Simulation summary

crystal & space group & method & V/N [Å³/atom] & measured \\
\hline
GdBO3 & Pnma & r2SCAN+rVV10 & 10.9 & GdBO3 (P63/mmc): volume = 12.60 Å³/atom (diffraction) \\